Computed values

| Formula | Symmetry | Case | lab value | Method | Remark | Result |
|---|---|---|---|---|---|---|
| ordered Sr0.5Ca0.5Ti2O5 | P1, No. 1 | (100) biaxial strain, ε = -1% | - | HSE | - | calculated bandgap energy 4.62 eV |
| La3In3Se2S4 | P1, No. 1 | - | - | HSE | - | calculated lowest direct bandgap 1.645 eV |
| Ni3Au2CuSn2 | Pm | +2.4% uniaxial strain along [100] | - | GGA-PBEsol | - | DOS within ~0.2 eV of E_F 0.567 states/eV per atom; strain energy 2.204 meV/atom; uniaxial stress σ (positive in tension) 1.846 GPa |
| In4SSe5 | C2/m | - | - | r²SCAN | - | calculated bandgap energy 0.00 eV |
| AsTe | Fm-3m, No. 225 | ε = +1% along [001], all other strain components zero | - | MACE-MPA-0 (machine-learned potential) | - | strain energy 1.078 meV/atom; uniaxial stress σ (positive in tension) 1.309 GPa |
| C4H6N2Se3 | P21/c, No. 14 | in the C4H6N2S3 lattice | - | r2SCAN+D3(BJ) | - | conduction-band effective mass 1.76 m_e |
| Ca2LaPt2PdGa3 | Amm2 | - | - | GGA-PBEsol | - | E_form -0.85 eV per atom |
| intermetallic VRu8 | I4/mmm, No. 139 | - | - | rev-vdW-DF2 | - | DOS within ~0.2 eV of E_F 1.199 states/eV per atom |
| L10 FeNi | P4/mmm | -1.2% uniaxial strain along [001] | unstrained Fe0.5Ni0.5 (alloy, Fm-3m): saturation moment per atom 1.65 μB (magnetisation) | GGA-PBEsol | - | net magnetic moment μ 1.61 μB per atom |
| intermetallic Hf5Zn2Al | I4/mmm, No. 139 | in the Ti5Zn2Al lattice | - | r²SCAN | - | DOS within ~0.2 eV of E_F 0.681 states/eV per atom; VRH shear modulus G 77.25 GPa; E_VRH 206.6 GPa; elastic modulus C11 281.4 GPa; elastic modulus C12 172.7 GPa; elastic modulus C13 182.4 GPa |
| ordered ZrS1.25Se0.5Te0.25 | P3m1, No. 156 | - | - | GFN1-xTB (tight binding) | doubtful: it relaxed to a cell whose proportions differ from the given one's by over 8% | cell volume per atom 22.2 Å³/atom |
| tungsten molybdenum chromium carbide (W2Mo2CrC5) | Amm2, No. 38 | (001) biaxial strain, ε = -4.5% | - | PET-OMat-S (machine-learned potential) | - | strain energy 115.1 meV/atom; mean biaxial stress (tension positive) -43.24 GPa |